{"compound": "lead diselenide (PbSe2)", "space_group": "Pa-3", "method": "PBEsol", "lowest optical phonon at the zone centre (negative if imaginary) [cm⁻¹]": 13.45}
{"compound": "AgGaSTe", "space_group": "Cc", "method": "r²SCAN", "mean distance from Ga to its 2 nearest neighbours [Å]": 2.318}
{"compound": "TiAl3-type TaPd3", "method": "PBEsol", "volume [Å³/atom]": 14.9, "measured": "volume = 15.01 Å³/atom (diffraction)"}
{"compound": "Cd3HgS2Se2", "space_group": "P3m1", "method": "HSE06", "calculated band gap [eV]": 0.98}
{"compound": "WMoS3Se", "space_group": "P3m1", "system": "at 4 GPa", "method": "PET-OMat-S+D3(BJ) (machine-learned potential)", "volume [Å³/atom]": 17.0}
{"compound": "Rb3BiSe4", "space_group": "I-43m", "method": "BEEF-vdW", "mean electron effective mass [m_e]": 0.80}
{"compound": "BeCd2Zn5S8", "space_group": "R3m", "method": "HSE06", "volume [Å³/atom]": 20.5}
{"compound": "Ag3Cu", "space_group": "I4/mmm", "method": "r²SCAN", "volume [Å³/atom]": 15.9}
{"compound": "CuSi2P3", "space_group": "Imm2", "method": "PET-OMAD-S (machine-learned potential)", "remark": "without LO-TO splitting", "highest zone-center phonon frequency [cm-1]": 515}
{"compound": "La2ScIn3Te6", "space_group": "Cm", "method": "r²SCAN", "hole mass (harmonic mean over directions) [m_e]": 0.248, "highest zone-centre vibration of the computed cell [cm⁻¹]": 186.2, "energy of mixing from ScInTe2 and LaInTe2 in the R3m structure [meV/atom]": 13.18}
{"compound": "TaVPt6", "space_group": "Cmmm", "system": "+2.4% biaxial strain in the (001) plane", "method": "r²SCAN+D3(BJ)", "density of states within about 0.2 eV of the Fermi level [states/eV per atom]": 0.573, "spin polarisation near the Fermi level [%]": 29.65, "largest spin moment on one atom [μB]": 1.558, "energy relative to the unstrained cell [meV/atom]": 27.63, "mean in-plane stress, positive in tension [GPa]": 11.79}
{"compound": "SrY2Al9", "space_group": "R-3m", "method": "M06-SX", "density of states within about 0.4 eV of the Fermi level [states/eV per atom]": 0.327}
{"compound": "La4Zr4BiPb3", "space_group": "I4mm", "method": "PET-MAD-S 1.6 (machine-learned potential)", "shear modulus (Hill average) [GPa]": 29.50, "Young's modulus (Hill average) [GPa]": 76.48, "highest zone-centre vibration of the computed cell [cm⁻¹]": 177.2, "energy of mixing from LaZrBi and LaZrPb in the P4/nmm structure [meV/atom]": -1.193, "Poisson's ratio (Hill average)": 0.296, "longitudinal speed of sound in a polycrystal [km/s]": 3.522}
{"compound": "NiPbF6", "space_group": "R-3", "method": "r²SCAN", "lowest optical phonon at the zone centre (negative if imaginary) [cm⁻¹]": 129.9}
{"compound": "magnesium sulfide (MgS)", "space_group": "P4_2/mnm", "system": "biaxial ε_∥ = -2%, (110) plane", "method": "DSH", "calculated band gap [eV]": 5.56}
{"compound": "CrPdFeNi3", "space_group": "R3m", "method": "PET-OMat-S (machine-learned potential)", "remark": "not the ground state", "transverse speed of sound in a polycrystal [km/s]": 2.874, "elastic Debye temperature [K]": 412.9}